GGA-PBE predicts that Zn2HfSnO6 (R3) (-0.5% uniaxial strain along [0001]) has a mean atomic volume of 11.8 Å³/atom.

SevenNet-l3i5 (machine-learned potential) predicts that CoAg2NiAl4 (I4mm) has a formation enthalpy of -0.25 eV atom⁻¹.

GGA-PBEsol gives VPtTe4 (P2/m) a shortest V nearest-neighbour distance of 2.680 angstrom and a maximum distance from V to its first-shell neighbors of 2.711 angstrom.

HSE06@PBE predicts that BaCaSn2O6 (P4/mmm) (on the lattice of BaPbSn2O6) has a calculated energy gap of 2.27 eV.

LDA gives SnGeSi2O8 (Imm2) (+2% biaxial strain in the (010) plane, other dimensions held) an average electron effective mass of 0.28 mₑ.

GGA-PBEsol gives MnSnTi2O6 (R3) (on the lattice of MnCoTi2O6) a maximum spin magnetic moment on a single atom of 4.188 μB.

rev-vdW-DF2 gives rutile VO2 (P42/mnm) (+2.4% biaxial strain in the (001) plane) a mean density of states in a window of roughly ±0.2 eV centred on E_F of 0.578 states/eV per atom, a spin polarization ratio near the Fermi energy of 85.33 % and a maximum spin magnetic moment on a single atom of 1.021 μB.

r²SCAN predicts that WGe2SiO8 (Cmm2) has a mean density of states in a window of roughly ±0.4 eV centred on E_F of 0.201 states/eV per atom.

GGA-PBE gives Li5Nb4O8 (F-43m) (on the lattice of Li5V4O8) (remark: doubtful: a control may not isolate what it is meant to, or may not be quite as described) a mean density of states in a window of roughly ±0.4 eV centred on E_F of 0.375 states/eV per atom.

Stillinger-Weber (force field) predicts that Zn2SeTe (P3m1) (-1.5% biaxial strain in the (11-20) plane) has an energy difference ΔE with respect to the unstrained lattice of 4.614 meV per atom and a mean in-plane normal stress in the tension-positive convention of -1.936 GPa.

LDA predicts that SiH (P-3m1) (-1% biaxial strain in the (0001) plane) has a reciprocal of the direction-averaged inverse hole effective mass of 0.281 mₑ, an energy difference ΔE with respect to the unstrained lattice of 1.645 meV per atom and a mean in-plane normal stress in the tension-positive convention of -1.530 GPa.

optB86b-vdW predicts that hcp Pt (P63/mmc) has a mean atomic volume of 15.5 Å³/atom. Measurements on Pt (Fm-3m) find a volume of 15.08 Å³/atom (diffraction).

GGA-PBEsol predicts that HfZr3O8 (P-4m2) (remark: doubtful) has a reciprocal of the direction-averaged inverse hole effective mass of 1.615 mₑ.

AM05 gives FePd3Ni3Al (P-4m2) a mean density of states in a window of roughly ±0.2 eV centred on E_F of 0.774 states/eV per atom, a spin polarization ratio near the Fermi energy of -39.50 % and a maximum spin magnetic moment on a single atom of 3.048 μB.

TPSS gives GaAl4Sb5 (R3m) (remark: doubtful: it includes the strain energy of another functional's geometry) a formation enthalpy of -0.13 eV atom⁻¹.

LDA predicts that Ga2AlSb3 (Imm2) (+3% uniaxial strain along [100]) (remark: doubtful: the gap is so narrow that the bands may be crossed or inverted) has a calculated energy gap of 0.04 eV.

GGA-PBE gives Ba2Ge (Pnma) (+1% uniaxial strain along [100]) a maximum distance from Ba to its first-shell neighbors of 3.671 angstrom and a mean lateral strain ε_lat of -0.277 %.

rev-vdW-DF2 predicts that FePS3 (C2/m) (remark: not the ground state) has a formation enthalpy of -0.32 eV atom⁻¹.

HSE06@PBE predicts that Cs3K3O2Br2 (Fmmm) has a calculated smallest valence-to-conduction band gap at the same k-point of 1.899 eV.

MACE-MPA-0 (machine-learned potential) gives Al2CS (P3m1) a mean atomic volume of 15.7 Å³/atom.

LDA gives Pb2ZrTiO6 (P4/mmm) a mean atomic volume of 12.9 Å³/atom.

PBEsol+D3(BJ) predicts that In6AsSb5 (P3m1) (+1% biaxial strain in the (0001) plane) has an energy difference ΔE with respect to the unstrained lattice of 1.865 meV per atom and a mean in-plane normal stress in the tension-positive convention of 0.853 GPa.

GGA-PBEsol predicts that Sr2RuSnO6 (Fm-3m) has a net spin moment of 0.20 μB per atom.

PBE+U predicts that Li5Fe7O12 (C2) has a maximum spin magnetic moment on a single atom of 4.250 μB.

LAK gives Pd4GeSi3 (Pm) (+2.4% biaxial strain in the (001) plane) a mean density of states in a window of roughly ±0.2 eV centred on E_F of 0.218 states/eV per atom.

PBE+D3(BJ) predicts that Sb2STe2 (C2/m) has a shortest Sb nearest-neighbour distance of 2.641 angstrom and a maximum distance from Sb to its first-shell neighbors of 3.156 angstrom.

GGA-PBEsol gives MgScGaO4 (R3m) (+1.6% biaxial strain in the (0001) plane) an a of 3.352 angstrom, a c-axis length of 24.66 angstrom, a density ρ of 4.214 g cm⁻³, a ⟨d_NN⟩ of 1.977 angstrom, a shortest Ga nearest-neighbour distance of 1.910 angstrom and a maximum distance from Ga to its first-shell neighbors of 1.955 angstrom.

r²SCAN predicts that MnFePd3Ni3 (Pmmm) (+2.4% uniaxial strain along [010]) has a mean atomic volume of 13.0 Å³/atom.

PBE+D3(BJ) predicts that trigonal Se (-0.75% uniaxial strain along [11-20]) has an a of 4.059 angstrom, a c-axis length of 5.142 angstrom, a density ρ of 5.387 g cm⁻³, a ⟨d_NN⟩ of 2.445 angstrom, a shortest Se nearest-neighbour distance of 2.445 angstrom and a maximum distance from Se to its first-shell neighbors of 2.447 angstrom. As measured, unstrained Se (grey, P3121) has a density of 4810 kg/m³. As measured, unstrained Se (γ, P3121) has a = 4.36, c = 4.96 Å.

SevenNet-l3i5 (machine-learned potential) predicts that Ga3PAs2 (Imm2) has a mean atomic volume of 22.6 Å³/atom.

vdW-DF-cx gives IrAl3 (R-3m) (-0.8% uniaxial strain along [1-100]) a mean atomic volume of 15.3 Å³/atom.

rSCAN predicts that SrGeCO (P3m1) has a mean atomic volume of 19.1 Å³/atom.